Calculated properties

We ran PET-OMat-S (machine-learned potential) on BiTl4 (space group P-3m1) and found that its K0 is 30 GPa.

When CuAu (space group I41/amd) is calculated with HSE06, the theoretical energy gap is 0.00 eV.

We ran PBEsol+U on Zn3Be2Se4Te (space group R3m) and found that its theoretical minimum direct energy gap is 1.502 eV.

We ran EV93 on KCaBN2 (space group I-4m2) and found that its average electronic part of the relative permittivity is 2.930 and its directionally averaged long-wavelength refractive index is 1.712.

We ran r2SCAN on TiSiC2 (space group P3m1) (at 9 GPa) and found that its volumetric strain is -4.473 %.

We ran SCAN on V2Ti4CN5 (space group P3m1) (remark: doubtful: it includes the strain energy of another functional's geometry) and found that its formation energy is -1.46 eV/atom.

When In3VZr2 (space group R-3m) is calculated with HSE06, the magnetization M is 0.32 Bohr magnetons per atom.

We ran PET-OMAD-S (machine-learned potential) on Cd2Y (space group P6/mmm) and found that its mean atomic volume is 23.4 Å³/atom. Experiment gives Cd2Y (P-3m1) a volume of 24.09 Å³/atom (diffraction).

We ran r2SCAN on Ru2GeGa (space group P4/mmm) and found that its DOS near EF (about ±0.2 eV) is 0.530 states/eV per atom, its Fermi velocity averaged over the Fermi surface is 4.944 10⁵ m/s, its direction-averaged Drude plasma frequency is 7.073 eV, its intraband plasma energy for polarisation parallel to the basal plane is 7.101 eV, its intraband plasma frequency ωp (E ∥ c) is 7.017 eV and its directionally averaged resistivity–mean free path product is 8.667 10⁻¹⁶ Ω m².

We ran r2SCAN on Zr3C2 (space group R-3m) and found that its theoretical density is 6.287 g/cc, its mean nearest-neighbor separation is 2.290 Å, its cell parameter a is 3.341 Å, its cell parameter along the c axis is 24.41 Å and its average first-shell bond length around the Zr site is 2.328 Å.

We ran r2SCAN on AuPdCa2 (space group Fm-3m) (+0.5% biaxial strain parallel to (110)) (remark: without LO-TO splitting) and found that its top zone-centre optical mode is 213 cm⁻¹.

We ran CHGNet 0.3.0+D3(BJ) (machine-learned potential) on Te2Se (space group P63mc) (P = 6 GPa) and found that its mean atomic volume is 24.6 Å³/atom.